Our DFT code (r2SCAN) predicts that Ti on 3-plane Si on GaP(110) has an electron barrier of 1.36 eV.
r2SCAN+rVV10 predicts that CaLa₂Pt₂ (Cmmm) has a density of 8.28 g/cm³, an energy above competing phases of 35 meV/atom, a cohesive energy of 5.55 eV/atom and a states at Fermi level of 0.85 per eV per atom.
r2SCAN+rVV10 predicts that the (101̄2) surface of YZnGa (P6₃/mmc) has a work function of 3.5 eV.
r2SCAN predicts that the (0001) surface of LaCuSi (P63/mmc) has a surface energy of 1.4 J/m2.
r2SCAN+rVV10 predicts that ullmannite-type PdSbS (P213) has a volume of 20 Å³/atom.
Our DFT code (PBE) gives Pt3Ga/Re(0001) at +0.5% strain, 400 °C a d-band centre of -2.71 eV, a lowest exchange energy with the second layer of 1.09 eV, a CO adsorption energy of -1.27 eV, a M-CO stretch of atop CO of 439 cm⁻¹ and a C-O stretch of atop CO of 2053 cm⁻¹.
vdW-DF-cx predicts that ScHF (R3̄m) has a formation energy of -2.1 eV/atom.
HSE06 predicts that a single Sn dopant in HfO₂ at a relative chemical potential Δμ(O) of −2 eV (remark: Fermi level 2 eV below the conduction edge) has a formation energy of 0.587 eV.
r2SCAN gives Rh₅Ga₄Ge (R3̄m) a density of 10.50 g/cm³, an energy above competing phases of 69 meV/atom, a cohesive energy of 4.87 eV/atom and a states at Fermi level of 0.68 per eV per atom.
r2SCAN+rVV10 gives the (201̄) surface of CsTlF₂ (P2₁/m) a surface energy of 0.2 J/m2.
r2SCAN+rVV10 gives RbSiN₂H (Cmce) a density of 3.50 g/cm³, an energy above competing phases of 26 meV/atom and a cohesive energy of 4.31 eV/atom.
r2SCAN predicts that the (211) surface of cubic ReO₃ (Pm3̄m) has a surface energy of 0.9 J/m2.
r2SCAN+rVV10 gives HfOS (P2₁3) a net magnetic moment of 0.0 μB/atom.
PBEsol with the dimer method predicts that the Tl recoil in GaAs under +2.5% strain has a barrier against return of 0.0984 eV.
r2SCAN gives BaNi2Ga3 (Cmcm) a formation energy of -0.5 eV/atom.
Our DFT code (PBE) gives Ir(111), 300 °C, 100 Pa a lowest exchange energy with the second layer of 0.00 eV, a barrier of O + H of 1.05 eV, a barrier of OH + H of 0.53 eV and a log10 of the cleaning time in seconds of -3.60.
r2SCAN predicts that Cs₃AlS₃ (C2/m) has a volume of 35 Å³/atom.
DD-RSH-CAM predicts that Na₅(N₃)Cl₄ (C2/m) has a calculated band gap of 8.0 eV.
r2SCAN+rVV10 gives GdTeI (Pmmn) a largest atomic moment of 7.02 μB, a magnetisation of 0.00 T and a lead of parallel spins over the best other order of -4 meV per magnetic atom.
r2SCAN gives Li₂WO₄ (I4̄2d) a hole self-trapping energy of 0.58 eV and a depth of the self-trapped hole's level of 1.97 eV.
In the lab, CuGaS2 (I-42d) shows a band gap of 2.43 eV (chalcopyrite). HSE06 gives chalcopyrite CuGaS2 (I-42d) a calculated least direct gap of 2.20 eV.
VASP (PBE) predicts that GaIn3P4 on InAs at +0% strain, cation first (remark: positive if it keeps its carrier in the second material) has a valence band offset of 0.134 eV and a conduction band offset of 0.511 eV.
r2SCAN predicts that BaCeN₂ (P6₃/mmc) has a formation energy of -1.3 eV/atom.
r2SCAN predicts that ZrCuAu₂ (Fm3̄m) has a volume of 17 Å³/atom.
PET-MAD, on structures that it relaxed and DFT didn't predicts that the (103) surface of YPd₂Ge₂ (I4/mmm) (remark: on (103), nearest to Ge) has a barrier to splitting gaseous H2 by a learned potential, which relaxed the structures of 0.51 eV, a barrier to splitting adsorbed H2 by a learned potential, which relaxed the structures of 0.69 eV, a transition-state energy for splitting H2 by a learned potential, which relaxed the structures of 0.51 eV and an energy of H2's fragments side by side by a learned potential, which relaxed the structures of 0.23 eV.
LDA gives NaLi₃SiO₄ (P1) a formation energy of -2.6 eV/atom.
r2SCAN gives LiVO₂(OH)₂ (P2₁) a calculated band gap of 3.8 eV.
VASP (PBEsol with hybrid band edges) gives a crystal of SnS grown at anion share 1 and a temperature of 500 °C, with sodium doping of 10^19.55 per cm³ a log10 of the holes per cm³ of 19.59, a log10 of the compensating charge per cm³ of 13.44 and a supersaturation of -0.243 eV.
r2SCAN predicts that MoReP (Pnma) has a volume of 14 Å³/atom.
r2SCAN predicts that Li₂PdH (P3m1) has a formation energy of -0.3 eV/atom.
In experiments on MoNiP (P-62m), the density is 8.26 g/cm³ (ordered Fe2P (C22) type, measured density). r2SCAN gives MoNiP (P6̄2m) a density of 8.47 g/cm³, an energy above competing phases of -43 meV/atom, a cohesive energy of 5.14 eV/atom and a states at Fermi level of 0.79 per eV per atom.
HSE06 multiphonon capture (equal parabolas, linear coupling) plus radiative capture gives Sr-doped Al₄Ga₂₆In₆N₃₆ a log10 of the hole capture coefficient of -7.01 cm³/s.